| Crystal | Space group | Case | measured | Method | Remark | Result |
|---|---|---|---|---|---|---|
| IrMo$_{2}$Rh | P4/mmm | +2.4% biaxial strain parallel to (001), zero out-of-plane strain | - | MACE-MPA-0 (machine-learned potential) | without LO-TO splitting | highest zone-center phonon 127 cm-1 |
| wurtzite boron monoarsenide | - | uniaxial [0001] strain of -1.5% | - | PBEsol on HSE06 bands+SOC | doubtful | hole mobility at 300 K (mean over directions) 5731 cm²/(V s); hole mobility at 300 K (along the stress) 3443 cm²/(V s); hole mobility at 300 K (across the stress, on average) 6875 cm²/(V s) |
| MgMoO$_{4}$Sc | Imma | - | - | r²SCAN | - | volume 11.4 Å³/atom |
| Cs3AgBr4 | Pm-3m | - | - | TASK | - | electron effective mass 0.53 m_e |
| FeSbV | P6$_{3}$/mmc | uniaxial [1$\bar{1}$00] strain of +1.5% | - | PBEsol | - | mean transverse strain -0.538 % |
| Co$_{3}$NiRh$_{2}$ | C2/m | uniaxial [001] strain of +2% | - | HSE06 | - | volume 12.9 Å³/atom |
| Ge$_{4}$MgSe$_{5}$ | C2/m | - | - | PBEsol | - | bulk modulus 65 GPa |
| Al$_{5}$As$_{2}$P$_{3}$ | Cm | - | - | MACE-MPA-0 (machine-learned potential) | - | shear modulus (Hill average) 41.04 GPa; Young's modulus (Hill average) 107.2 GPa; Poisson's ratio (Hill average) 0.306; Vickers hardness (empirical estimate) 6.197 GPa; longitudinal speed of sound in a polycrystal 7.122 km/s; transverse speed of sound in a polycrystal 3.766 km/s |
| Au$_{3}$Pd$_{2}$ | I4/mmm | - | - | PBEsol | - | formation energy -0.08 eV/atom |
| AuF$_{6}$Fe | R$\bar{3}$ | - | - | PBE0 | - | magnetic moment 0.38 μB/atom |
| As$_{4}$CaSr$_{7}$ | R3m | keeping the Sr$_{7}$CaP$_{4}$ lattice | - | r2SCAN+SOC | - | calculated band gap 0.00 eV |
| silicon(IV) oxide (SiO$_{2}$) | Ibam | - | SiO2 (P3121): volume 12.58 Å³/atom (diffraction) | LDA | - | volume 12.5 Å³/atom |